Calculated properties

| Formula | Symmetry | Theory | Result | measured |
|---|---|---|---|---|
| Cu2Lu2O5 | Pna21 | r2SCAN, quasi-harmonic to first order | direction-averaged linear expansion coefficient αL(300 K) computed with the r2SCAN functional 5.1 ×10⁻⁶ K⁻¹; mean linear CTE (300–1000 K, r2SCAN) 6.3 ×10⁻⁶ K⁻¹; r2SCAN-calculated mean Grüneisen constant at 300 K 0.79; αV BT (300 K, r²SCAN) 2.12 MPa/K | - |
| B18O21N4 | R32 | r2SCAN, quasi-harmonic to first order | direction-averaged linear expansion coefficient αL(300 K) computed with the r2SCAN functional -9.4 ×10⁻⁶ K⁻¹; mean linear CTE (300–1000 K, r2SCAN) -6.7 ×10⁻⁶ K⁻¹; r2SCAN-calculated mean Grüneisen constant at 300 K -0.04; αV BT (300 K, r²SCAN) -0.02 MPa/K | - |
| AlO3Sc | C2/m | r2SCAN, quasi-harmonic to first order | direction-averaged linear expansion coefficient αL(300 K) computed with the r2SCAN functional 4.4 ×10⁻⁶ K⁻¹; mean linear CTE (300–1000 K, r2SCAN) 6.0 ×10⁻⁶ K⁻¹; r2SCAN-calculated mean Grüneisen constant at 300 K 0.86; αV BT (300 K, r²SCAN) 2.19 MPa/K | AlO3Sc (Pnma): linear thermal expansion coefficient 9 10⁻⁶/K (283 to 1373 K, high-temperature X-ray powder diffraction) |
| AgO2Y | P63/mmc | r2SCAN, quasi-harmonic to first order | direction-averaged linear expansion coefficient αL(300 K) computed with the r2SCAN functional 3.7 ×10⁻⁶ K⁻¹; mean linear CTE (300–1000 K, r2SCAN) 4.8 ×10⁻⁶ K⁻¹; r2SCAN-calculated mean Grüneisen constant at 300 K 0.58; αV BT (300 K, r²SCAN) 1.22 MPa/K | - |
| DyYbMg6 | P4/mmm | r2SCAN, quasi-harmonic to first order | direction-averaged linear expansion coefficient αL(300 K) computed with the r2SCAN functional 19.3 ×10⁻⁶ K⁻¹; r2SCAN-calculated mean Grüneisen constant at 300 K 1.37; αV BT (300 K, r²SCAN) 2.20 MPa/K | - |
| delafossite CuO2Sc | R-3m | r2SCAN, quasi-harmonic to first order | direction-averaged linear expansion coefficient αL(300 K) computed with the r2SCAN functional 3.6 ×10⁻⁶ K⁻¹; mean linear CTE (300–1000 K, r2SCAN) 5.0 ×10⁻⁶ K⁻¹; r2SCAN-calculated mean Grüneisen constant at 300 K 0.60; αV BT (300 K, r²SCAN) 1.52 MPa/K | - |
| CLaNi | P42/mmc | r2SCAN, quasi-harmonic to first order | direction-averaged linear expansion coefficient αL(300 K) computed with the r2SCAN functional 6.0 ×10⁻⁶ K⁻¹; mean linear CTE (300–1000 K, r2SCAN) 7.0 ×10⁻⁶ K⁻¹; r2SCAN-calculated mean Grüneisen constant at 300 K 1.07; αV BT (300 K, r²SCAN) 2.15 MPa/K | - |
| Be13Li3Pd2 | P-6m2 | r2SCAN, quasi-harmonic to first order | direction-averaged linear expansion coefficient αL(300 K) computed with the r2SCAN functional 13.1 ×10⁻⁶ K⁻¹; mean linear CTE (300–1000 K, r2SCAN) 16.4 ×10⁻⁶ K⁻¹; r2SCAN-calculated mean Grüneisen constant at 300 K 1.29; αV BT (300 K, r²SCAN) 3.95 MPa/K | - |
| MgNiO3 | R-3 | r2SCAN, quasi-harmonic to first order | direction-averaged linear expansion coefficient αL(300 K) computed with the r2SCAN functional 6.9 ×10⁻⁶ K⁻¹; mean linear CTE (300–1000 K, r2SCAN) 9.0 ×10⁻⁶ K⁻¹; r2SCAN-calculated mean Grüneisen constant at 300 K 1.20; αV BT (300 K, r²SCAN) 3.69 MPa/K | - |
| Li2CuP | F-43m | r2SCAN+rVV10, quasi-harmonic to first order | direction-averaged linear expansion coefficient αL(300 K) computed with the r2SCAN functional 25.6 ×10⁻⁶ K⁻¹; r2SCAN-calculated mean Grüneisen constant at 300 K 1.94; αV BT (300 K, r²SCAN) 5.75 MPa/K | - |
| CaPd3Se4 | Pm-3n | r2SCAN, quasi-harmonic to first order | direction-averaged linear expansion coefficient αL(300 K) computed with the r2SCAN functional 9.2 ×10⁻⁶ K⁻¹; mean linear CTE (300–1000 K, r2SCAN) 9.7 ×10⁻⁶ K⁻¹; r2SCAN-calculated mean Grüneisen constant at 300 K 1.29; αV BT (300 K, r²SCAN) 2.39 MPa/K | - |
| Lu3Au3Bi4 | I-43d | r2SCAN, quasi-harmonic to first order | direction-averaged linear expansion coefficient αL(300 K) computed with the r2SCAN functional 15.3 ×10⁻⁶ K⁻¹; mean linear CTE (300–1000 K, r2SCAN) 15.5 ×10⁻⁶ K⁻¹; r2SCAN-calculated mean Grüneisen constant at 300 K 2.23; αV BT (300 K, r²SCAN) 3.62 MPa/K | - |
| chalcopyrite-type BeP2Si | - | r2SCAN, quasi-harmonic to first order | direction-averaged linear expansion coefficient αL(300 K) computed with the r2SCAN functional 4.5 ×10⁻⁶ K⁻¹; mean linear CTE (300–1000 K, r2SCAN) 6.1 ×10⁻⁶ K⁻¹; r2SCAN-calculated mean Grüneisen constant at 300 K 0.71; αV BT (300 K, r²SCAN) 1.31 MPa/K; r2SCAN lattice thermal expansion coefficient (1/a)(da/dT) at 300 K 4.7 ×10⁻⁶ K⁻¹; r2SCAN b-axis CTE at 300 K 4.7 ×10⁻⁶ K⁻¹ | - |
| KNa4Ca4(AsO4)4F | I-4 | r2SCAN, quasi-harmonic to first order | direction-averaged linear expansion coefficient αL(300 K) computed with the r2SCAN functional 17.2 ×10⁻⁶ K⁻¹; mean linear CTE (300–1000 K, r2SCAN) 18.6 ×10⁻⁶ K⁻¹; r2SCAN-calculated mean Grüneisen constant at 300 K 1.42; αV BT (300 K, r²SCAN) 3.44 MPa/K | - |
| Ge2MgMnNi4 | Fd-3m | r2SCAN, quasi-harmonic to first order | direction-averaged linear expansion coefficient αL(300 K) computed with the r2SCAN functional 17.3 ×10⁻⁶ K⁻¹; mean linear CTE (300–1000 K, r2SCAN) 18.1 ×10⁻⁶ K⁻¹; r2SCAN-calculated mean Grüneisen constant at 300 K 2.43; αV BT (300 K, r²SCAN) 7.74 MPa/K | - |
| N3Na | I4/mcm | r2SCAN, quasi-harmonic to first order | direction-averaged linear expansion coefficient αL(300 K) computed with the r2SCAN functional 51.0 ×10⁻⁶ K⁻¹; r2SCAN-calculated mean Grüneisen constant at 300 K 2.02; αV BT (300 K, r²SCAN) 4.70 MPa/K | - |